Simulation summary

Calculations on ordered Sc₀.₅Ga₀.₅N in P4/mmm, #123 with GGA-PBE yield a bulk modulus K of 191 GPa.
With PET-OMat-S+D3(BJ) (machine-learned potential), we obtain for Hg₂ZnS₃ in I4̄m2, #119 a bulk modulus K of 61 GPa.
With PET-OMAD-S (machine-learned potential), we obtain for ordered GaP₀.₅As₀.₅ in P3m1, #156 (at the lattice parameters of In₂PAs) a bulk modulus K of 23 GPa.
With revPBE, we obtain for ordered Hf₀.₂Zr₀.₈N in I4/m, #87 a bulk modulus K of 237 GPa.
Calculations on Ta₂V₂CN₃ in P3m1, #156 with MACE-MPA-0 (machine-learned potential) yield a bulk modulus K of 262 GPa.
Calculations on ordered Ge₀.₃Si₀.₇ in I4̄m2, #119 with GFN1-xTB (tight binding) yield a bulk modulus K of 82 GPa.
Calculations on NbP in I4₁md, #109 with GGA-PBEsol yield a bulk modulus K of 203 GPa. In experiments on NbP (I41md), the bulk modulus is 207 GPa (synchrotron XRD in a diamond anvil cell).
Calculations on wurtzite InAs with PW91 yield a bulk modulus K of 48 GPa. As measured, InAs (F-43m) has a bulk modulus of 57.94 GPa.
With GGA-PBE, we obtain for Cu3Au-type MnPd₃ a bulk modulus K of 151 GPa.
Calculations on Al₃PAs₂ in C222, #21 with GFN1-xTB (tight binding) yield a bulk modulus K of 69 GPa.
Calculations on Ti₂NbMoN₄ in P3m1, #156 with SevenNet-l3i5 (machine-learned potential) yield a bulk modulus K of 284 GPa.
With GGA-PBE, we obtain for ordered Cd₀.₈Zn₀.₂S in Imm2, #44 a bulk modulus K of 56 GPa.
Calculations on In4As3N in P-43m with MACE-MPA-0 (machine-learned potential) yield a bulk modulus K of 60 GPa.
With PET-OMat-S (machine-learned potential), we obtain for Ge5SnN8 in Pm a bulk modulus K of 144 GPa.
With PET-OMAD-S (machine-learned potential), we obtain for Ta4WTi2C7 in Cm a bulk modulus K of 289 GPa.
With DFT-LDA, we obtain for SnSi₅ in P3m1, #156 a bulk modulus K of 81 GPa.
Calculations on BaSrZrSnO₆ in P4₂/mmc, #131 with rigid-ion Morse (force field) yield a bulk modulus K of 167 GPa.
Calculations on LiSbS3 in R3c with PET-MAD-S 1.6 (machine-learned potential) yield a bulk modulus K of 51 GPa.
With PET-OMat-S (machine-learned potential), we obtain for ordered Ga₀.₅Al₀.₅BN₂ in Pm, #6 a bulk modulus K of 234 GPa.
With MACE-MPA-0 (machine-learned potential), we obtain for ordered Sc₀.₇₅Al₀.₂₅N in R3̄m, #166 a bulk modulus K of 213 GPa.
Calculations on RuSe₂ in P6₃/mmc, #194 with PBE+D3(BJ) yield a bulk modulus K of 55 GPa.
Calculations on InGaTe2 in P-6m2 with PBE+D3(BJ) yield a bulk modulus K of 25 GPa.
Calculations on ordered InGa₀.₅Al₀.₅O₃ in R3, #146 with SevenNet-l3i5 (machine-learned potential) yield a bulk modulus K of 180 GPa.
With GGA-PBEsol, we obtain for YSb in Fm3̄m, #225 (at the lattice parameters of YAs) a bulk modulus K of 129 GPa. In the lab, unstrained YSb (NaCl type, Fm-3m) shows a bulk modulus of 66 GPa.